{"compound": "tetragonal CGeSi₂", "space_group": "P4̄m2", "system": "at 7.5 GPa", "method": "GFN1-xTB (tight binding)", "average volume per atom [Å³/atom]": 15.5}
{"compound": "tetragonal GaIr₂SiSr₂", "space_group": "P4mm", "method": "r2SCAN-L", "average volume per atom [Å³/atom]": 23.2}
{"compound": "HgGa4Sb4S", "space_group": "R3m", "method": "DFT-PBEsol", "average volume per atom [Å³/atom]": 27.9}
{"compound": "orthorhombic HfNbNiSi₃", "space_group": "Amm2", "method": "DFT-PBEsol", "average volume per atom [Å³/atom]": 15.0}
{"compound": "tetragonal Ni₂Si₂Zr", "space_group": "I4/mmm", "system": "-2.25% biaxial strain in the (110) plane", "method": "GAM", "average volume per atom [Å³/atom]": 12.6, "experiment": "unstrained Ni2Si2Zr (I4/mmm): volume 13.61 Å³/atom (diffraction)"}
{"compound": "monoclinic AsAuTe₄", "space_group": "C2/m", "method": "vdW-DF3-opt1", "average volume per atom [Å³/atom]": 26.7}
{"compound": "B4AsP3", "space_group": "Cm", "method": "GFN1-xTB (tight binding)", "average volume per atom [Å³/atom]": 12.3}
{"compound": "γ-N₄Si₃", "method": "LAK", "average volume per atom [Å³/atom]": 8.3, "experiment": "N4Si3 (P63/m): volume 10.39 Å³/atom (200 K, diffraction)"}
{"compound": "orthorhombic Ag₂LaSi₂", "space_group": "Fmmm", "method": "DFT-PBEsol", "average volume per atom [Å³/atom]": 19.1, "experiment": "Ag2LaSi2 (I4/mmm): volume 19.63 Å³/atom (diffraction)"}
{"compound": "tetragonal MgTe₂Zn", "space_group": "I4̄2d", "system": "-1% biaxial strain in the (110) plane", "method": "DFT-PBEsol", "average volume per atom [Å³/atom]": 30.2}
{"compound": "K4ZnSb2", "space_group": "R-3m", "method": "DFT (LDA)", "average volume per atom [Å³/atom]": 38.3}
{"compound": "cubic BaF₆Si", "space_group": "Fm3̄m", "method": "PET-MAD-S 1.6 (machine-learned potential)", "average volume per atom [Å³/atom]": 19.7, "experiment": "BaF6Si (R-3m): volume 13.08 Å³/atom (diffraction)"}
{"compound": "ScGa2AlN4", "space_group": "Cmmm", "method": "TPSS", "average volume per atom [Å³/atom]": 9.8}
{"compound": "trigonal CaMn₂O₈", "space_group": "P3̄m1", "method": "HSE06+D3", "remark": "doubtful: it relaxed to a cell whose proportions differ from the given one's by over 8%", "average volume per atom [Å³/atom]": 16.1}
{"compound": "orthorhombic Hg₂MgTe₅Zn₂", "space_group": "Imm2", "method": "DFT (LDA)", "average volume per atom [Å³/atom]": 31.0}
{"compound": "Ga2SeS", "space_group": "P3m1", "method": "MACE-MPA-0+D3(BJ) (machine-learned potential)", "average volume per atom [Å³/atom]": 23.4}
{"compound": "RuPd3", "space_group": "Pm-3m", "method": "BEEF-vdW", "average volume per atom [Å³/atom]": 15.2}
{"compound": "Ca5TeSe4", "space_group": "Immm", "method": "rev-vdW-DF2", "average volume per atom [Å³/atom]": 27.0}
{"compound": "rock-salt MgSe", "space_group": "Fm3̄m", "method": "DFT-PBEsol", "average volume per atom [Å³/atom]": 20.2}
{"compound": "rhombohedral AsGa₃InP₃", "space_group": "R3m", "method": "hybrid DFT (HSE06)", "average volume per atom [Å³/atom]": 22.3}
{"compound": "rhombohedral AlBi₃Ga₂H₃Rb₃", "space_group": "R3", "method": "DFT-PBEsol", "average volume per atom [Å³/atom]": 27.2}
{"compound": "monoclinic MgPbS₂", "space_group": "C2/m", "method": "PET-OMAD-S (machine-learned potential)", "average volume per atom [Å³/atom]": 21.6}
{"compound": "hexagonal NW₂", "space_group": "P6₃/mmc", "method": "PET-MAD-S 1.6 (machine-learned potential)", "average volume per atom [Å³/atom]": 12.1}
{"compound": "monoclinic CaO₂P₂Sc₂Sr", "space_group": "Pm", "method": "hybrid DFT (HSE06)", "average volume per atom [Å³/atom]": 22.7}
{"compound": "cubic BaO₄Sr₃", "space_group": "Pm3̄m", "method": "DFT (r2SCAN)", "average volume per atom [Å³/atom]": 18.3}
{"compound": "tetragonal CdN₂Sn", "space_group": "I4̄2d", "method": "PBEsol+SOC", "average volume per atom [Å³/atom]": 15.4}
{"compound": "triclinic Br₅H₂In", "space_group": "P1", "method": "HSE06+D3(BJ)", "average volume per atom [Å³/atom]": 28.1}
{"compound": "monoclinic GaHf₄In", "space_group": "C2/m", "method": "optB88-vdW", "average volume per atom [Å³/atom]": 21.0}
{"compound": "tetragonal BrCa₂Sb", "space_group": "P4/mmm", "method": "DFT (r2SCAN)", "average volume per atom [Å³/atom]": 30.9}
{"compound": "tetragonal AlC₂Zr", "space_group": "P4/mmm", "method": "PET-OMat-S (machine-learned potential)", "average volume per atom [Å³/atom]": 11.7}
{"compound": "cubic Cu₄PdSc", "space_group": "F4̄3m", "method": "DFT (r2SCAN)", "average volume per atom [Å³/atom]": 13.4}
{"compound": "tetragonal O₄SiZn₂", "space_group": "I4̄2m", "system": "+0.5% uniaxial strain along [001]", "method": "DFT (LDA)", "average volume per atom [Å³/atom]": 11.7, "experiment": "unstrained O4SiZn2 (R-3): volume 12.46 Å³/atom (diffraction)"}